Calculated properties

With SevenNet-0 (machine-learned potential), we obtain for orthorhombic Fe₂CoNi (No. 47) a volume of 11.4 Å³ per atom.
With r²SCAN, we obtain for a neutral Al interstitial in Ga5AlAs6 (P3m1) (36-atom cell, from the pure elements) (remark: doubtful: it includes the strain energy of another functional's geometry) a formation energy of 2.36 eV.
With PBE0@PBE, we obtain for rhombohedral ZnSnS₃ (No. 161) a calculated band gap of 1.66 eV.
Calculations on the (11-20) surface of GeC5 (P3m1) (8.3 Å film) with SCAN yield an ionization potential of 5.06 eV.
As measured, YHg (Pm-3m) has a = 3.677 Å (CsCl type). Calculations on cubic YHg (No. 221) with r²SCAN yield a lattice constant a of 3.706 Å, a density of 9.442 g/cm³, a mean distance to the nearest neighbour of 3.210 Å and a shortest distance between two atoms of 3.210 Å.
With revPBE+D3(BJ), we obtain for a sheet of monoclinic In₃Ga₃Se₄Te₂ (No. 8) (N = 2 layers) (remark: doubtful) an ionization potential of 5.20 eV.
Calculations on a sheet of monoclinic ordered Sc₂Se₀.₅Te₂.₅ (No. 8) (1 monolayer) with rev-vdW-DF2 yield a mean distance to the nearest neighbour of 2.800 Å, a height between the outermost atoms of 7.268 Å, a lattice constant a of 3.855 Å and a lattice constant b of 14.75 Å.
In experiments on WO3 (P21/c), the band gap is 2.7 eV (indirect). Calculations on WO3 (P-421m) with r²SCAN yield a calculated widest gap near the Fermi level of 1.628 eV and a calculated gap between filled and empty levels of 1.628 eV.
With PBE, we obtain for rhombohedral LaScBiAlO₆ (No. 146) (remark: doubtful: the cell and its end members may not have kept one structure) an energy of mixing from Sc2BiAlO6 and La2BiAlO6 in the R3 structure of 43.72 meV/atom.
With PBE+D3(BJ), we obtain for Sb substituting for Se (Sb_{Se}) (site 1 of 3) in trigonal ordered In₀.₅Ga₀.₅Se₀.₇₅Te₀.₂₅ (No. 156) (1 in every 12 substituted) a substitution energy of 1.86 eV.
Calculations on β-tellurium(IV) oxide with PBEsol+D3(BJ) (remark: doubtful) yield a hole mass (harmonic mean over directions) of 0.910 m_e.
Calculations on C substituting for N (C_{N}) in trigonal GaAlNAs (No. 156) (25% C doping) with PBEsol (remark: doubtful) yield a density of states within about 0.4 eV of the Fermi level of 0.137 states/eV per atom.
Calculations on a sheet of rhombohedral ordered In₀.₅Ga₀.₅Se₀.₅Te₀.₅ (No. 160) (N = 3 layers) with PET-OMAD-S+D3(BJ) (machine-learned potential) yield a cleavage energy of 0.54 J/m².
With PBEsol, we obtain for monoclinic Ge₂BiSbTe₅ (No. 8) a volume of 30.5 Å³ per atom.
With LDA, we obtain for a (311) film of Au (gold) (thickness ≈ 9 Å, Ag substituted for the outermost Au) a density of states within about 0.2 eV of the Fermi level of 0.320 states/eV per atom.
With r²SCAN, we obtain for a neutral Ge-site vacancy (V_{Ge}) (next to 3 C) in hexagonal Ge₃C (No. 186) (supercell of 32 atoms) (remark: doubtful) a density of states within about 0.4 eV of the Fermi level of 0.177 states/eV per atom.
Calculations on F substituting for O (site 2 of 2) in NaLiNb2O6 (R3) (8.33% F) with PBEsol yield a net spin moment of the cell of 1.001 μB and a largest spin moment on one atom of 0.359 μB.
With SevenNet-0 (machine-learned potential), we obtain for F substituting for O (F_{O}) (next to 4 Mg and 2 Zn) in tetragonal ordered Mg₀.₅Zn₀.₅O (No. 123) (1 in every 16 substituted) a substitution energy of 0.98 eV.
With PBE, we obtain for the (100) surface of HfTiO4 (P21) (14.8 Å film) a calculated smallest direct gap of 2.353 eV.
Calculations on monoclinic SnGe₂STe₂ (No. 8) with WC (remark: doubtful) yield a hole mass (harmonic mean over directions) of 0.164 m_e.
With PBE, we obtain for the (010) surface plane of monoclinic Cs₂AgCuO₂ (No. 12) (t_film = 8.9 Å) an electron affinity of 1.77 eV.
With PBE, we obtain for the (110) surface plane of orthorhombic ordered Zr₀.₅Ti₀.₅Si₂ (No. 22) (t_film = 6.4 Å) a mean distance to the nearest neighbour of 2.505 Å, a distance between the film's outermost nuclei of 5.735 Å and a shortest distance between two atoms of 2.430 Å.
With PBEsol, we obtain for Mo substituting for Nb (Mo_{Nb}) in sulvanite copper niobium selenide (1 in every 4 substituted) a substitution energy of 2.03 eV.
Experiment gives Sb2Te3 (R-3m) a hole mass of 0.34 m_e (300 K). With r2SCAN+D3(BJ), we obtain for orthorhombic Sb₂Te₃ (diantimony tritelluride) (No. 62) (remark: doubtful) a hole mass (harmonic mean over directions) of 1.524 m_e.
With PET-MAD-S 1.6+D3(BJ) (machine-learned potential), we obtain for a sheet of monoclinic ordered W₀.₅Mo₀.₅S₁.₂₅Se₀.₇₅ (No. 8) (1 monolayer) a formation energy of -0.82 eV per atom.
With r²SCAN, we obtain for the (100) surface of Te8Se (C2) (14.8 Å film) (remark: doubtful: it includes the strain energy of another functional's geometry) a surface energy of 0.08 J/m².
With PBEsol, we obtain for the (11-20) surface of In2NAs (P3m1) (5.8 Å film) a surface energy of 0.47 J/m².
Calculations on N substituting for O (N_{O}) (next to 4 Y) in trigonal LaYO₃ (lanthanum yttriate) (No. 164) (16.7% N doping) with PBEsol yield a lattice constant a of 3.807 Å, a lattice constant c of 11.81 Å, a mean distance from the doped site to its 4 nearest neighbours of 2.262 Å and a change in volume per atom of 1.302 %.
With PBE, we obtain for a neutral Si-site vacancy (V_{Si}) (next to 4 Si) in hexagonal ordered Si₀.₅Ge₀.₂₅Sn₀.₂₅ (No. 187) (supercell of 32 atoms) a density of states within about 0.4 eV of the Fermi level of 0.189 states/eV per atom.
Calculations on the (110) surface plane of rock-salt NaCl (t_film = 5.9 Å) with PBEsol yield a mean distance to the nearest neighbour of 2.752 Å, a distance between the film's outermost nuclei of 3.951 Å and a shortest distance between two atoms of 2.709 Å.
Calculations on InBTeF4 (F-43m) with PBE yield a density of states within about 0.4 eV of the Fermi level of 0.169 states/eV per atom.
Measurements on the (100) surface of Ga2O3 (C2/m) find an electron affinity of 4 eV (single crystal, (100) face, photoemission spectroscopy). Calculations on the (100) surface plane of β-gallium sesquioxide (t_film = 11.9 Å) with PBEsol yield an electron affinity of 4.88 eV.